How well do first-principles methods describe Hg2P2Se6 (C2/c)?

Bulk modulus: experiment: 29.7 GPa (synchrotron powder XRD in a diamond anvil cell at room temperature) | calculated: r2SCAN+rVV10 25.7 GPa
Density: experiment: 6.2 g/cm³ (monoclinic, calculated from X-ray cell); 6.15 g/cm³ (monoclinic, calculated from X-ray cell); 6.05 g/cm³ (monoclinic, directly measured, not X-ray) | calculated: DFT-PBE 5.3 g/cm³; r2SCAN+D4 6.03 g/cm³; r2SCAN+D3(BJ) 6.104 g/cm³; DFT (r2SCAN) 5.54 g/cm³; HSE06+D3 6.37 g/cm³; r2SCAN+rVV10 6.11 g/cm³
Volume: experiment: 25.06 Å³/atom (diffraction) | calculated: DFT-PBE 29.37 Å³/atom; HSE06+D3 24.42 Å³/atom; r2SCAN+D4 25.8 Å³/atom; DFT (r2SCAN) 26.97 Å³/atom; r2SCAN+rVV10 25.48 Å³/atom; r2SCAN+D3(BJ) 25.49 Å³/atom; PBE+D3(BJ) 24.91 Å³/atom